| compound | symmetry | system | theory | remark | result | observed |
|---|---|---|---|---|---|---|
| LaScP2 (lanthanum scandium phosphide) | R-3m | (10-10) facet, 11.5 Å film | DFT-PBEsol | - | work function Φ 3.05 eV | - |
| Ca2 Se1 Si1 Te3 | Amm2 | - | mBEEF | doubtful: the cell and its end members may not have kept one structure | mixing energy relative to Ca2SiSe4 and Ca2SiTe4 in the Cmmm structure 37.18 meV per atom | - |
| Ca4 Co1 Mn1 O12 Ta2 | P-1 | - | SevenNet-0 (machine-learned potential) | - | Voigt–Reuss–Hill shear modulus 48.34 GPa; aggregate Young's modulus Y (VRH) 127.6 GPa; Γ-point frequency of the computational cell's topmost phonon branch 803.7 cm-1; Poisson's ratio ν_H in the Hill approximation 0.320; isotropic aggregate V_P 5.650 km/s; S-wave velocity of the polycrystalline material 2.906 km/s | - |
| Co-Ga compound CoGa2 | Fddd | (010) facet, 6.5 Å film | optPBE-vdW | - | work function Φ 4.72 eV | - |
| Mg-Ga-Al compound Mg2Ga2Al3 | C2/m | - | DFT-r2SCAN | - | min. internuclear distance 2.505 Å | - |
| MgAuSb (magnesium gold antimonide) | F-43m | - | DFT-PBEsol | - | E_f -0.44 eV atom⁻¹ | - |
| Ti-Ta-Ni-Pt compound TiTa5NiPt | Pmm2 | - | AM05 | - | E_f -0.30 eV atom⁻¹ | - |
| V-phase Sc2AlSi2(100) slab | - | 9.8 Å film | DFT (LDA) | doubtful | DOS near E_F (about ±0.2 eV) 0.644 states/eV per atom | - |
| P2 S4 Zr5 | R-3m | - | DFT (LDA) | - | DOS near E_F (about ±0.4 eV) 0.363 states/eV per atom | - |
| HfTa2Nb2C5 (hafnium tantalum niobium carbide) | C2/m | - | MACE-MPA-0 (machine-learned potential) | - | Voigt–Reuss–Hill shear modulus 209.6 GPa; aggregate Young's modulus Y (VRH) 521.3 GPa; Poisson's ratio ν_H in the Hill approximation 0.244; isotropic aggregate V_P 7.385 km/s; S-wave velocity of the polycrystalline material 4.299 km/s; Debye temperature derived from elastic moduli 628.8 K | - |
| Cu2CrGaO4 | C2/m | Co substituting for Cu, 1 in 8 | DD-r2SCANH | - | theoretical widest DOS gap near the Fermi level E_F 1.829 eV; theoretical gap between the highest occupied and lowest unoccupied levels 1.829 eV; total spin moment per cell 2 μ_B; maximum local spin moment 2.602 μ_B | CuGa0.5Cr0.5O2 (alloy, rhombohedral delafossite, R-3m): optical gap = 3.2 eV (film, 10 K, UV-Vis transmittance) |
| In8Se (indium selenide) | I4/mmm | - | DFT-r2SCAN | - | E_f -0.05 eV atom⁻¹ | - |
| BaCrO4 (barium chromium oxide) | I41/amd | (110) facet, 11.1 Å film | HSE12 | - | conduction band minimum below the vacuum level 3.78 eV | - |
| SnPt3S8 (tin platinum sulfide) | P-3m1 | - | rVV10 | - | E_f -0.49 eV atom⁻¹ | - |
| InGaSb2 | Pmc21 | Sn substituting for In, 1 in 8 | DFT-HSE06 | - | theoretical gap between the highest occupied and lowest unoccupied levels 0.000 eV | - |
| ZrCuSi2 (zirconium copper silicide) | P4/nmm | (100) facet, 3.7 Å film | DFT (LDA) | - | work function Φ 4.88 eV | - |